| formula | symmetry | case | experiment | theory | remark | result |
|---|---|---|---|---|---|---|
| tetragonal InTlSe2 | - | - | a = 8.075 Å | PBEsol | - | cell length a 7.987 Å; c 6.815 Å |
| tetragonal SnTiO4 | #119 | Sb-on-Sn substitution, on 1 of 5 sublattice sites | - | SevenNet-l3i5 (machine-learned potential) | - | substitution energy E_sub 1.00 eV |
| CSi3 | P3m1 | (11-20) surface, 6.7 Å film | - | r²SCAN | - | γ_surf 0.76 J/m² |
| CaMg2As2 | P-3m1 | neutral As vacancy, 30-atom cell, from the pure elements | - | PBEsol | doubtful: it includes the strain energy of another functional's geometry | defect formation energy 3.61 eV |
| Ga2AsSb | R3m | (11-20) surface, 6.3 Å film | - | PET-MAD-S 1.6 (machine-learned potential) | - | γ_surf 0.60 J/m² |
| CaMnSi | P4/nmm | (100) surface, 7.8 Å film | - | MACE-MPA-0 (machine-learned potential) | - | γ_surf 1.03 J/m² |
| W2Ni3Si | P63/mmc | neutral W vacancy, 36-atom cell | - | PBEsol | - | density of states within about 0.4 eV of the Fermi energy 0.947 states/eV per atom |
| HfZrSi2O8 | I-4m2 | neutral Zr-on-Si antisite (site 1 of 2), 36-atom cell, from the pure elements | - | RPBE | doubtful: it includes the strain energy of another functional's geometry | defect formation energy 1.25 eV |
| orthorhombic Ge2Si | #22 | neutral Ge vacancy (next to 4 Si), in-plane biaxial strain of -1%, (110) orientation (pseudocubic {100}), 30-atom simulation cell, Si-rich growth conditions | - | BLYP | doubtful: it includes the strain energy of another functional's geometry | defect formation energy 2.49 eV |
| Zr3CN2 | Immm | (001) surface, 14.6 Å film | - | PBEsol | - | γ_surf 2.66 J/m² |
| tetragonal SnTiCaSrO6 | #82 | - | - | PBEsol | - | formation energy -2.76 eV/atom |
| orthorhombic PtSi (010) | #62 | 9.0 Å slab | PtSi (Pnma): work function = 5.4 eV (300 K) | r²SCAN | - | work function φ 5.02 eV |
| TiAsCl | - | neutral As vacancy in a sheet, 36-atom cell | - | RPBE | doubtful | work function φ 4.17 eV |
| rhombohedral AlGa2In2P5 | #160 | - | - | PBE | - | hole effective mass (harmonic mean over directions) 0.228 m_e |
| orthorhombic PdPtFe2 (110) | #47 | 8.7 Å slab | - | PBE | doubtful: it includes the strain energy of another functional's geometry | γ_surf 1.70 J/m² |
| trigonal Cu2Ru4Ta3Ti3 (10-10) | #164 | 3.8 Å slab | - | r²SCAN | - | work function φ 3.95 eV |
| rhombohedral ordered PdSi0.25Ge0.75 | #146 | - | - | r²SCAN | doubtful: it includes the strain energy of another functional's geometry | PdSi–PdGe mixing energy (P213 endmembers as reference) 5.570 meV atom⁻¹ |
| Ge4Se3S | - | sheet | - | PBE | - | E_vac − E_VBM 4.14 eV |
| monoclinic ordered HfS1.5Se0.5 | #8 | isolated sheet, layer count 2 | - | PBEsol+D3(BJ) | - | theoretical minimum direct band gap 0.588 eV |
| monoclinic ordered Ta0.8Nb0.2C | #12 | - | - | PBEsol | - | density of states within about 0.4 eV of the Fermi energy 0.321 states/eV per atom |
| hexagonal VSi2 (0001) | - | 10.6 Å slab | - | r²SCAN | - | net magnetization 0.26 μB per atom |
| cubic In | #229 | Bi on a lattice site, on 1 of 32 sublattice sites | - | r²SCAN | - | cell length a 3.778 Å; average distance from the impurity site to the 8 nearest atoms 3.300 Å; change in average atomic volume 1.048 % |
| orthorhombic CrCuF4 (100) | #65 | 6.8 Å slab | - | PBE | - | γ_surf 0.79 J/m² |
| FeS | P4/nmm | sheet, 3 layers | - | PBE+D3(BJ) | doubtful | mean NN distance 2.160 Å; geometric thickness (center to center of the outermost atoms) 12.30 Å; mean interlayer distance 4.925 Å |